When In incorporated on the Au sublattice (site 1 of 2) in Au<sub>3</sub>Ag (space group I4/mmm) (1 in every 24 substituted) is calculated with r2SCAN meta-GGA, the cell length a is 4.131 angstrom, the unit-cell edge length c is 8.242 angstrom, the average nearest-neighbor distance at the 12-coordinate dopant site is 2.931 angstrom and the relative change in mean atomic volume is 0.617 %.

We ran r2SCAN meta-GGA on a (001)-oriented film of La<sub>2</sub>SnO (film thickness ~9 Å, plane indexed on the ordered lattice, Y replacing the outermost La atoms) (remark: doubtful) and found that its work function Φ is 3.75 eV.

When CsLaIn<sub>2</sub>I<sub>6</sub> (space group R3) is calculated with PET-OMat-S (machine-learned potential), the c<sub>44</sub> is 3.53 GPa and the ν<sub>VRH</sub> is 0.386.

When a neutral Au vacancy defect (next to 6 Ba and 1 Pt) in Ba<sub>6</sub>PtAu<sub>2</sub>Zn (space group R3) (30 atoms per supercell) is calculated with vdW-DF2, the electronic density of states near the Fermi level (within about 0.4 eV) is 0.865 states/eV per atom.

When a neutral Mo interstitial in Ca<sub>6</sub>MoO<sub>8</sub> (space group Fm-3m) (supercell size: 30 atoms, reference: pure elements) is calculated with r2SCAN meta-GGA, the ΔE<sub>f</sub> is 2.88 eV.

We ran DFT-LDA on wurtzite GaAs (space group P63mc) and found that its volume per atom is 22.3 Å³/atom. In the lab, GaAs (F-43m) shows a volume of 22.59 Å³/atom (diffraction).

When Ta<sub>4</sub>Nb<sub>5</sub>Rh (space group P4/mmm) is calculated with DFT (PBEsol), the formation energy from the elements is -0.10 eV per atom.

We ran v2-sregTM on Lu incorporated on the Sc sublattice in Sc<sub>4</sub>TiAl<sub>3</sub> (space group P4/mmm) (1 in every 16 substituted) and found that its electronic density of states near the Fermi level (within about 0.4 eV) is 0.693 states/eV per atom, its spin polarization near the Fermi level is 8.35 %, its total spin magnetic moment of the cell is 12.57 μ_B and its largest atomic spin magnetic moment is 1.497 μ_B.

When the (100) surface of Ru2CuAl3 (space group P4/nmm) (10.6 Å film) is calculated with optB86b-vdW (remark: doubtful: it includes the strain energy of another functional's geometry), the surface formation energy is 2.04 J m⁻².

We ran PET-OMat-S (machine-learned potential) on a neutral Ca vacancy defect (site 2 of 5) in SrCa<sub>11</sub> (space group P4/mmm) (24-atom supercell, Sr-rich conditions) and found that its ΔE<sub>f</sub> is 1.01 eV.

When the Cd<sub>3</sub>Se<sub>2</sub>Te (010) surface (space group Cc) (film 7.6 angstroms in thickness) is calculated with vdW-DF-cx, the calculated lowest direct bandgap is 1.280 eV.

We ran r2SCAN meta-GGA on a neutral Se vacancy defect in PbSe (space group P-3m1) (36 atoms per supercell) and found that its mean radial displacement of the defect's first coordination shell (positive outward) is -0.125 angstrom.

We ran MS-PBEl on Hf incorporated on the Cu sublattice in delafossite ScCuO<sub>2</sub> (space group R-3m) (1 in every 7 substituted) (remark: doubtful: it includes the strain energy of another functional's geometry) and found that its substitution energy E<sub>sub</sub> is -0.50 eV.

When neutral antisite Ba on the Ga sublattice in Ba<sub>2</sub>GaAl<sub>4</sub>Si<sub>3</sub> (space group P-4m2) (supercell size: 40 atoms, reference: pure elements) is calculated with AM05 (remark: doubtful: it includes the strain energy of another functional's geometry), the ΔE<sub>f</sub> is 3.03 eV.

We ran DFT (PBEsol) on KFeCl<sub>3</sub> (space group C2/m) and found that its shear modulus (VRH average) is 6.29 GPa, its Hill-averaged Young's modulus is 16.28 GPa, its largest atomic spin magnetic moment is 3.306 μ_B, its ν<sub>VRH</sub> is 0.294, its longitudinal wave speed c<sub>L</sub> in a polycrystal is 2.922 km/s and its transverse sound velocity v<sub>t</sub> of the polycrystalline aggregate is 1.579 km/s. Measurements on KFeCl3 (Pnma) find an ordered moment of 4.1 μB (for Fe, 4.2 K, neutron powder diffraction).

When neutral antisite Rh on the Co sublattice in TaMoRh<sub>3</sub>Co<sub>3</sub> (space group P-6m2) (24 atoms per supercell) is calculated with HSE06 hybrid DFT, the electronic density of states near the Fermi level (within about 0.4 eV) is 0.359 states/eV per atom, the spin polarization near the Fermi level is -10.96 % and the largest atomic spin magnetic moment is 1.980 μ_B.